Compound  Space group  Case  Theory  Remark  net magnetization [μB per atom]  lab value
trigonal BaIrGeO6  P312  -1% (0001) biaxial strain  rSCAN  -  0.0  -
HgCr2O4  I41/amd  -1% biaxial strain in the (100) plane  r2SCAN  -  0.0  -
D022 VPt3  -  (101)-layered antiferromagnetic order  PBEsol  -  0.0  VPt3 (I4/mmm): saturation moment per atom 0.025 μB (4.2 K, high-field magnetization to 150 kOe)
TaCoRh6  P4/mmm  -  mBEEF  -  0.4  -
trigonal Co4Pd3Ni3  P3m1  uniaxial [11-20] strain of -1%  BEEF-vdW  -  1.0  -
tetragonal CoNi2Hg  P4/mmm  same cell size and shape as CoNi2Zn  PBEsol+SOC  -  0.6  -
tetragonal Co2AgCu  P4mm  -  LDA  -  0.7  -
tetragonal Sr3TiFe2O9  P4/mmm  -  r2SCAN  -  0.5  -
monoclinic MnPt2Co3  C2/m  uniaxial [010] strain of +0.75%  HSE06  doubtful: the cell isn't fully relaxed  1.9  -
MnFe3Al2  Cmmm  at 8 GPa  vdW-DF2  -  0.2  -
Co2Ag3Al3  P4/mmm  -  SOGGA  -  0.1  -
monoclinic Cs2CaMn2Te4  C2/m  +2.4% (010) biaxial strain  CAM-B3LYP  -  0.0  -
Ca2V3O8  C2/m  +0.75% biaxial strain in the (001) plane  r2SCAN  -  0.2  -
tetragonal Co4CuAg  P4/mmm  -  r2SCAN  -  1.2  -
orthorhombic Pt3RuNi4  Pmm2  -  PBEsol  -  0.3  -
Na2MnS2  Ibam  on the lattice of Na2CoS2  HISS  doubtful: it relaxed to a cell whose proportions differ from the given one's by over 8%  1.0  -
orthorhombic Fe5Ge2Si  Fmmm  -  r2SCAN  not the ground state  0.0  -
tetragonal UAg2Si2  I4/mmm  -  PBEsol+SOC  -  0.0  -
tetragonal Y4FeZn3  P4/mmm  -  HSE06  doubtful: the cell isn't fully relaxed  0.2  -
trigonal Ni2Co4Al3  P-3m1  -  HSEsol  -  0.8  -
trigonal Cr3NbHf2N6  P3m1  -  TM  -  0.6  -
orthorhombic RhCo2Ni  Pmm2  -  PBEsol+SOC  -  1.2  -
orthorhombic Co2PtNi  Amm2  -4.5% (100) biaxial strain  r2SCAN  -  1.2  -
tetragonal Mn2Fe5Pd  P4mm  -  MGGAC  -  2.4  -